Calculated properties

formula  space group  system  theory  result  experimental value
hexagonal cesium tin antimonide (CsSnSb)  No. 186  -  r2SCAN+rVV10  decomposition energy (negative if stable) -10 meV per atom  -
rhombohedral Mg₄ZnSeS₄  No. 160  temperature: 300, grain: 20  Boltzmann equation in r2SCAN  mean κ_lat at room temperature obtained by solving the phonon Boltzmann equation with r2SCAN force constants 15.85 W/m·K; smallest principal value of the lattice thermal conductivity tensor at room temperature from the Boltzmann transport equation with r²SCAN 7.05 W/m·K; lattice thermal conductivity anisotropy ratio κ_max/κ_min at room temperature (BTE, r2SCAN) 2.87; mean ratio of phonon line width to phonon frequency at room temperature (DFT-BTE, r2SCAN) 0.76 %; wave-like tunneling fraction of the lattice thermal conductivity at room temperature from the Boltzmann transport equation with r2SCAN 1.04 %; mean phonon thermal conductivity κph at room temperature and 20 nm grain size calculated with the r2SCAN functional 5.1 W/m·K  -
orthorhombic cesium gold bromide (Cs₃AuBr)  No. 40  (0 5 1) facet  r2SCAN+rVV10  specific surface energy 0.19 J m-2  -
hexagonal ScSiO₂N  No. 185  -  r2SCAN meta-GGA  E_form -2.70 eV per atom  -
L21 MgNi₂Sb  -  -  r2SCAN meta-GGA  V/N 14.3 Å^3/atom  volume = 13.84 Å³/atom (diffraction)
monoclinic scandium aluminum oxide (ScAl₃O₆)  No. 8  (0 1 0) facet  r2SCAN meta-GGA  specific surface energy 2.01 J m-2  -
trigonal HgWAsPSe₂  No. 156  -  r2SCAN+rVV10  E_form -0.27 eV per atom  -
wurtzite AlAs  -  temperature: 300  Boltzmann equation in r2SCAN  isotropic average of the lattice thermal conductivity at room temperature at the r2SCAN level 85.2 W/m·K; smallest principal value of the lattice thermal conductivity tensor at room temperature from the Boltzmann transport equation with r²SCAN 84.31 W/m·K; lattice thermal conductivity anisotropy ratio κ_max/κ_min at room temperature (BTE, r2SCAN) 1.02; mean ratio of phonon line width to phonon frequency at room temperature (DFT-BTE, r2SCAN) 0.29 %; wave-like tunneling fraction of the lattice thermal conductivity at room temperature from the Boltzmann transport equation with r2SCAN 0.03 %  AlAs (zincblende, F-43m): thermal conductivity = 91 W/(m K) (298 K)